Comparing methods with experiment: volume

TbRu3B2 (P6/mmm)
- calculated, DFT-PBE: 13.26 Å³/atom
- calculated, DFT-r2SCAN: 13.07 Å³/atom
- expt.: 13.12 Å³/atom (diffraction)

Ti3NiAl2O (Fd-3m)
- calculated, DFT-r2SCAN: 12.95 Å³/atom
- expt.: 13.16 Å³/atom (diffraction)

AgFeP2O7 (P21/c)
- calculated, r2SCAN+U: 11.96 Å³/atom
- expt.: 11.80 Å³/atom (293 K, diffraction)

C12H14CoN4O6 (P-1)
- calculated, r2SCAN+rVV10: 9.13 Å³/atom
- expt.: 9.91 Å³/atom (298 K, diffraction)
- expt.: 9.93 Å³/atom (273 K, diffraction)

CaGaGe (P63/mmc)
- calculated, DFT-r2SCAN: 22.13 Å³/atom
- calculated, r2SCAN+rVV10: 21.78 Å³/atom
- calculated, DFT-PBEsol: 21.48 Å³/atom
- expt.: 22.31 Å³/atom (diffraction)

Ce2BiO2 (I4/mmm)
- calculated, WC: 20.32 Å³/atom
- calculated, DFT-r2SCAN: 21.29 Å³/atom
- calculated, DFT-PBEsol: 20.16 Å³/atom
- expt.: 22.35 Å³/atom (diffraction)

Tl2Hg2PdCl8 (C2/m)
- calculated, rVV10: 26.85 Å³/atom
- calculated, r2SCAN+rVV10: 26.1 Å³/atom
- expt.: 27.05 Å³/atom (diffraction)

Pd5B2 (C2/c)
- calculated, DFT-PBEsol: 12.14 Å³/atom
- calculated, DFT-r2SCAN: 12.42 Å³/atom
- expt.: 12.26 Å³/atom (diffraction)
- expt.: 12.29 Å³/atom (diffraction)

Ni3Sn-type ZrNi3
- calculated, DFT-PBEsol: 12.62 Å³/atom
- calculated, DFT-PBE: 13.19 Å³/atom
- calculated, DFT-r2SCAN: 12.82 Å³/atom
- expt.: 13.27 Å³/atom (diffraction)
- expt.: 13.13 Å³/atom (diffraction)

thortveitite-type Mn2P2O7 (C2/m)
- calculated, DFT-HSE06: 11.56 Å³/atom
- calculated, DFT-PBE: 11.81 Å³/atom
- calculated, DFT-PBEsol: 11.36 Å³/atom
- expt.: 11.45 Å³/atom (diffraction)

K3Gd(PO4)2 (P21/m)
- calculated, DFT-r2SCAN: 14.04 Å³/atom
- calculated, PBE+U: 14.72 Å³/atom
- expt.: 14.06 Å³/atom (293 K, diffraction)

KV4(P4O13)(PO4)(P2O7) (P-1)
- calculated, r2SCAN+U: 12.29 Å³/atom
- expt.: 12.15 Å³/atom (diffraction)